Calculated properties

With MACE-MPA-0+D3(BJ) (machine-learned potential), we obtain for Sr2ZrHfO6 in P4/mcc a heat of formation of -3.56 eV/atom. With WC, we obtain for B2NP in R3m a calculated Eg^dir of 1.399 eV. Calculations on ordered InGa0.5Al0.5O3 in #146 with SevenNet-l3i5 (machine-learned potential) yield a heat of formation of -1.95 eV/atom. With PBE, we obtain for Hf3PbSr2O9 in #123 (under 4 GPa) a cell length a of 4.111 angstrom, a c-axis length of 12.34 angstrom, a density ρ of 8.460 g/cm³, a mean nearest-neighbour (NN) spacing of 2.221 angstrom and an average of the 6 shortest interatomic distances from the Hf site of 2.056 angstrom. With PBEsol, we obtain for ordered Ga0.5Al1.5O3 in #148 (R-3 configuration, 50% heteroatomic pairs) an energy relative to the ordered R3 structure of 3.243 meV/atom. Calculations on Co6HfGe3Si3 in #187 (under 6 GPa) with LDA yield a DOS within ~0.4 eV of EF of 0.633 states/eV per atom. Calculations on NbTa2Si6 in #21 (under 7.5 GPa) with SevenNet-l3i5 (machine-learned potential) yield a V/N of 14.2 Å³ per atom. With PBEsol, we obtain for an isolated sheet of Sn2SiTe4Se2 a heat of formation of -0.10 eV/atom. Calculations on ordered In0.5Ga0.5Sb0.5As0.5 in #160 with PBE+D3(BJ) yield a heat of formation of -0.06 eV/atom. With r2SCAN, we obtain for an isolated sheet of H2CdO2 (in-plane εxx = εyy = +2%) a lowest optical-branch frequency at the BZ center (negative for an imaginary mode) of 220.5 1/cm. With SCAN, we obtain for TiTaO4 in Pmn21 a DOS within ~0.4 eV of EF of 0.395 states/eV per atom, a spin polarization ratio near the Fermi energy of 45.54 % and a maximum atom-resolved spin moment of 0.439 μB. With PET-OMAD-S (machine-learned potential), we obtain for YScGaN3 in Cm (-3% biaxial strain in the (001) plane) an E(ε) − E(0) of 25.81 meV/atom and an average in-plane stress (σxx + σyy)/2 (tensile > 0) of -12.10 GPa. With PBEsol+D3, we obtain for Ga3AlP4 in Amm2 (+2% biaxial strain in the (001) plane, other dimensions held) (remark: doubtful) an electron effective mass m* of 0.20 m0. Calculations on SrNa4S2F2 in #123 with r2SCAN+D3(BJ) (remark: doubtful: it includes the strain energy of another functional's geometry) yield a heat of formation of -2.04 eV/atom. Calculations on Au3PtCo2Fe2 in #99 (with the lattice vectors of Fe2Co2PtNi3) with PBEsol yield a calculated VBM–CBM gap of 0.00 eV. Calculations on SnPb4S5 in #139 (under 2 GPa) with HSE06 yield a calculated VBM–CBM gap of 0.33 eV. As measured, Pb0.8Sn0.2S (alloy, Pnma) at ambient pressure has a band gap of 1.22 eV (295 K, diffuse reflectance). Calculations on W2Mo2SSe7 in P3m1 (-1.6% biaxial strain in the (0001) plane) with GFN1-xTB (tight binding) yield a hole effective mass mh* harmonically averaged over directions of 1.189 m0, an E(ε) − E(0) of 5.665 meV/atom and an average in-plane stress (σxx + σyy)/2 (tensile > 0) of -3.056 GPa. Calculations on BaCaYAsO6 in F-43m with PBE yield a calculated Eg^dir of 3.406 eV. Calculations on B2 RhSc with PBEsol yield a vL (polycrystal) of 5.509 km s⁻¹, a polycrystalline shear wave velocity of 2.745 km s⁻¹ and an elastic-constant Debye temperature TD of 362.5 K. Experimentally, RhSc (Pm-3m) has a Debye temperature of 409 K (CsCl type, calorimetric, extrapolated to 0 K). With PBE+D3(BJ), we obtain for ordered W0.5Mo0.5S2 in #187 (under biaxial strain of +1.5% in the (0001) plane, other dimensions fixed) an electron effective mass m* of 0.64 m0. With PBE, we obtain for TiZr2N3 in #12 (C2/m configuration, 44% heteroatomic pairs) a calculated VBM–CBM gap of 0.00 eV. Calculations on GaBa2SbO6 in #123 with PBE yield a V/N of 13.8 Å³ per atom. With vdW-DF-C09, we obtain for Ru4Rh2CoNiAl8 in Cmmm a calculated VBM–CBM gap of 0.00 eV. With WC, we obtain for VMoS3Se in #156 ((0001) biaxial strain, ε = -1.2%) a DOS within ~0.2 eV of EF of 0.460 states/eV per atom, a spin polarization ratio near the Fermi energy of -21.71 % and a maximum atom-resolved spin moment of 0.358 μB. Calculations on Co3Mn3AsSbP in #174 (under 7.5 GPa) with PBE yield a density of states at the Fermi level of 0.525 states/eV per atom, a spin polarization ratio near the Fermi energy of -63.24 % and a maximum atom-resolved spin moment of 2.782 μB. Calculations on zinc indium sulfide in #186 (-3% [1-100] uniaxial strain) with PBE+D3(BJ) yield a lowest optical-branch frequency at the BZ center (negative for an imaginary mode) of 14.19 1/cm. Calculations on beta-LiAl in Fd-3m with PBEsol+D3(BJ) yield a V/N of 15.1 Å³ per atom. Calculations on ZnPbSSe in #187 with LDA yield a V/N of 27.1 Å³ per atom. With PBEsol, we obtain for ordered Cd0.5Zn0.5O in #160 a density ρ of 6.257 g/cm³ and a mean nearest-neighbour (NN) spacing of 2.018 angstrom. Calculations on an isolated sheet of gallium selenide (uniaxial strain εyy = +3%, y in-plane and ⊥ shortest lattice vector) with MACE-MPA-0 (machine-learned potential) yield an E(ε) − E(0) of 5.483 meV/atom and a σ2D (uniaxial, tensile positive) of 1.833 N/m. Calculations on Janus SnSSe with r2SCAN+D3(BJ)-ATM yield an elastic modulus C13 of 10.40 GPa, an elastic modulus C33 of 25.27 GPa, an elastic modulus C44 of 8.20 GPa and a ν (Hill average) of 0.240. Calculations on GeSiN2O in #8 with HSE03 yield a calculated Eg^dir of 5.031 eV.